Cu3Rh2 [R-3m, No. 166] | PET-OMat-S (machine-learned potential) | mean atomic volume 13 Å^3/atom
SnCs2H5F [I4mm, No. 107] | PBEsol | mean atomic volume 19 Å^3/atom
LiRbH2Br2Cl2 [C2, No. 5], +1.2% uniaxial strain along [010] | PBEsol | mean atomic volume 25 Å^3/atom
PdSe2 [P21/c], -1% biaxial strain in the (010) plane | optB88-vdW | mean atomic volume 22 Å^3/atom [expt.: unstrained PdSe2 (Pbca): volume 21.20 Å³/atom (diffraction)]
Ti3ZrBi2P2 [P-6m2], at 5 GPa | PBEsol | mean atomic volume 18 Å^3/atom
SrIn2O4 [I4/mmm] | r²SCAN+D3(BJ) | mean atomic volume 14 Å^3/atom [expt.: SrIn2O4 (Pnma): volume 13.10 Å³/atom (diffraction)]
germanium ditelluride (GeTe2) [I4/mcm, No. 140] | r²SCAN-L | mean atomic volume 29 Å^3/atom
Nb6Mo [R-3] | PBEsol | mean atomic volume 17 Å^3/atom
MnPt3 [P63/mmc] | PET-OMat-S (machine-learned potential) | mean atomic volume 15 Å^3/atom [expt.: MnPt3 (Pm-3m): volume 14.83 Å³/atom (diffraction)]
Hf2SC MAX phase [P63/mmc, No. 194] | PET-MAD-S 1.6 (machine-learned potential) | mean atomic volume 15 Å^3/atom
Al4Ga2P3Sb3 [P-4m2, No. 115], -1.2% biaxial strain in the (001) plane | MACE-MPA-0 (machine-learned potential) | mean atomic volume 25 Å^3/atom
C15 Fe2Zr [Fd-3m, No. 227] | EAM (force field) | mean atomic volume 14 Å^3/atom [expt.: volume 14.83 Å³/atom (diffraction)]
MoF6 [P-31m], at 1 GPa | vdW-DF2 | mean atomic volume 14 Å^3/atom [expt.: MoF6 (Pnma) at ambient pressure: volume 14.16 Å³/atom (diffraction)]
Cu2Ag2Co3 [C2/m, No. 12] | PBEsol | mean atomic volume 13 Å^3/atom
RhNiKCl6 [P-31m, No. 162] | rev-vdW-DF2 | mean atomic volume 25 Å^3/atom
V2B [I4/mcm, No. 140], at 10 GPa | OFR2 | mean atomic volume 10 Å^3/atom
ErOs2 [Fd-3m] | PBEsol+U | mean atomic volume 17 Å^3/atom
In7P5As2 [I-4m2, No. 119] | GFN1-xTB (tight binding) | mean atomic volume 27 Å^3/atom
FeBiO4 [I41/a], at 6 GPa | r²SCAN | mean atomic volume 12 Å^3/atom
GeSnSTe [P4/mmm], at 2 GPa | SCAN | mean atomic volume 25 Å^3/atom
CaZnBiSb [I4/mmm], -0.5% biaxial strain in the (100) plane | HSE06 | mean atomic volume 27 Å^3/atom
rock-salt TiC [Fm-3m], +0.5% uniaxial strain along [110] | PET-OMAD-S (machine-learned potential) | mean atomic volume 10 Å^3/atom [expt.: unstrained TiC (Fm-3m): volume 10.13 Å³/atom (diffraction)]
TiVMoN3 [P3m1] | SCAN | mean atomic volume 9 Å^3/atom
Pb3Sn3S2Te4 [Pm, No. 6], +0.5% uniaxial strain along [100] | N12 | mean atomic volume 31 Å^3/atom
Ni2CuSn [P4/mmm] | SCAN+rVV10 | mean atomic volume 13 Å^3/atom [expt.: Ni2CuSn (Fm-3m): volume 13.05 Å³/atom (diffraction)]
Sn4InNi2Au [P-3m1, No. 164], +0.5% biaxial strain in the (11-20) plane | PET-MAD-S 1.6 (machine-learned potential) | mean atomic volume 21 Å^3/atom
Bi2BaS6 [P-31m, No. 162] | MACE-MPA-0 (machine-learned potential) | mean atomic volume 31 Å^3/atom
Cu2Pt3Ba [P6/mmm, No. 191], +2.4% uniaxial strain along [0001] | PBEsol | mean atomic volume 18 Å^3/atom
RhNiRu4Ta2 [P4/mmm, No. 123] | r²SCAN | mean atomic volume 14 Å^3/atom
TiCuInCl6 [P312, No. 149], -0.75% biaxial strain in the (0001) plane | r²SCAN | mean atomic volume 26 Å^3/atom
Au2AgPSe4 [I-42m, No. 121] | SCAN0 | mean atomic volume 24 Å^3/atom
strontium copper oxychloride (Sr2CuO2Cl2) [I4/mmm, No. 139] | r²SCAN | mean atomic volume 18 Å^3/atom [expt.: volume 17.63 Å³/atom (diffraction)]